Computed values

HSE06 gives Ag2CuSbSe4 in I-42m, No. 121 (remark: doubtful) a calculated E_gap of 0.32 eV.

LDA gives KNaYScTe4 in P2/m, No. 10 a volume of 30.3 Å^3/atom.

r2SCAN+SOC gives V5RhSi2 in P-4m2, No. 115 a volume of 12.7 Å^3/atom.

PET-OMat-S (machine-learned potential) predicts that ordered Cd0.25Zn0.75Se in Pm, No. 6 has a volume of 25.1 Å^3/atom.

HSE06 predicts that MgCu2GeTe4 in I-42m (at 4 GPa) has a calculated minimum vertical band gap of 1.170 eV.

LDA gives ordered Sn0.5Ge0.5O in P4mm, No. 99 ((001) plane strained biaxially by -1.5%) a volume of 14.4 Å^3/atom.

LMBJ predicts that ordered Mg0.5Hg0.5S in R3m, No. 160 (under an applied pressure of 4 GPa) has a calculated E_gap of 1.92 eV.

revM11 gives CH3Cl in Cmc2_1, No. 36 a calculated E_gap of 12.63 eV.

HSE06 predicts that ordered Cd0.5Zn0.5S in Pmn2_1, No. 31 (constrained to the HgZnS2 lattice) has a calculated E_gap of 2.48 eV.

HSE06 predicts that MgYIr2Ga2 in P-3m1, No. 164 (remark: without LO-TO splitting) has a highest Γ-point phonon frequency of 313 cm-1.

PET-OMat-S (machine-learned potential) predicts that ordered AgTe0.25S1.75 in P1, No. 1 has a bulk modulus B0 of 21 GPa.

PBEsol gives sodium antimony disulfide in C2/c, No. 15 a volume of 23.0 Å^3/atom. In the lab, NaSbS2 (P-1) shows a volume of 23.95 Å³/atom (diffraction).

r2SCAN+SOC gives TiNb2Al9 in Fmmm, No. 69 (under an applied pressure of 7.5 GPa) a volume of 14.9 Å^3/atom.

HSE06 gives NaAg3TiSe4 in P-43m, No. 215 a calculated E_gap of 2.22 eV.

PBEsol gives BaLa2Pt3Sn3 in R32, No. 155 an E_f of -0.88 eV atom⁻¹.

rMS-RPBEl predicts that CaMgGe in P6_3mc, No. 186 (remark: doubtful: it includes the strain energy of another functional's geometry) has an E_f of -0.45 eV atom⁻¹.

r2SCANh gives Cd2GeO4 in C2/m a calculated minimum vertical band gap of 1.915 eV.

rev-vdW-DF2 gives Pb4S2SeTe in P4mm (+4.5% uniaxial strain along [100], other dimensions held) an E(ε) − E(0) of 13.80 meV atom⁻¹ and a uniaxial stress (+ tensile, − compressive) of 3.082 GPa.

LAK gives L12 AgCu3 an E_f of 0.11 eV atom⁻¹.

HSEsol gives iron platinum in Pmma, No. 51 a calculated E_gap of 0.00 eV. Experiment gives FePt (P4/mmm) a band gap of 0 eV (metallic, no gap).

LDA gives CaGeF6 in Fm-3m, No. 225 (remark: doubtful: it includes the strain energy of another functional's geometry) an energy per atom referenced to the R-3 structure of 8.74 meV atom⁻¹.

rev-vdW-DF2 gives Ag2CuAuGa8 in I4/mmm, No. 139 an average DOS within approximately ±0.4 eV of the Fermi level of 0.323 states/eV per atom.

HSE06 predicts that LaIrSiP in P4/nmm, No. 129 has an E_f of -1.34 eV atom⁻¹.

r2SCAN predicts that PbSnSSe in P2/m, No. 10 ((010) plane strained biaxially by -0.8%) has a volume of 26.8 Å^3/atom.